Calculated properties

| compound | space group | case | method | c-axis lattice thermal conductivity at 300 K from the Boltzmann transport equation with HSE06 [W m⁻¹ K⁻¹] | measured |
|---|---|---|---|---|---|
| orthorhombic Al1 O3 Y1 | Pnma, #62 | temperature: 300 | DFT-HSE06 | 11.40 | thermal conductivity 11 W/(m K) (orthorhombic) |
| tetragonal As1 O1 Sb1 Sr4 | P4/nmm, #129 | temperature: 300 | DFT-HSE06 | 0.87 | - |
| ZnBeTe2 | P-4m2 | temperature: 300 | DFT-HSE06 | 17.96 | - |
| CsGaS2-mC16 | C2/c | temperature: 300 | DFT-HSE06 | 3.18 | - |
| monoclinic Ge1 O8 Ti3 | P2/m, #10 | temperature: 300 | DFT-HSE06 | 4.62 | - |
| Al2SnO4F2 | Pnma | temperature: 300 | DFT-HSE06 | 8.34 | - |
| tetragonal Ge2 O7 Sr3 | I4/mmm, #139 | temperature: 300 | DFT-HSE06 | 4.80 | - |
| SrZr(BO3)2 | R-3 | temperature: 300 | DFT-HSE06 | 3.52 | - |
| MgZr(BO3)2 | R-3 | temperature: 300 | DFT-HSE06 | 7.03 | - |
| Cd4Ge2O7(O3) | Imm2 | temperature: 300 | DFT-HSE06 | 2.79 | - |
| brownmillerite Ba2In2O5 | - | temperature: 300 | DFT-HSE06 | 2.68 | - |
| trigonal Ca1 O6 Pt1 Te1 | P312, #149 | temperature: 300 | DFT-HSE06 | 5.11 | - |
| monoclinic Cu2 Se3 Zr1 | C2/m, #12 | temperature: 300 | DFT-HSE06 | 0.76 | - |
| Mg2ZnTe3 | Cmc21 | temperature: 300, grain: 20 | DFT-HSE06 | 10.65 | - |
| tetragonal Ag2 Be1 Sn1 Te4 | I-42m, #121 | temperature: 300 | DFT-HSE06 | 1.80 | - |
| tetragonal Y2Ge2O7 | - | temperature: 300 | DFT-HSE06 | 5.01 | - |
| rhombohedral Mg4 S5 Zn1 | R3m, #160 | temperature: 300 | DFT-HSE06 | 10.37 | - |
| tetragonal Ag1 In5 Te8 | P-42m, #111 | temperature: 300 | DFT-HSE06 | 1.28 | thermal conductivity 1.08 W/(m K) (polycrystal, 295 K, laser flash) |
| YPtSb | F-43m | temperature: 300 | DFT-HSE06 | 5.11 | - |
| triclinic O7 Te3 Tl2 | P-1, #2 | temperature: 300 | HSE06+D3 | 0.70 | - |
| tetragonal Cd3 Se4 Zn1 | I-42m, #121 | temperature: 300 | DFT-HSE06 | 6.27 | - |
| orthorhombic Mg1 S2 Zn1 | Pna2_1, #33 | temperature: 300 | DFT-HSE06 | 13.38 | - |
| orthorhombic SiSe2 | Ibam, #72 | temperature: 300 | HSE06+D3 | 16.54 | - |
| orthorhombic Al3 N4 Sc1 | Pmn2_1, #31 | temperature: 300 | DFT-HSE06 | 68.19 | - |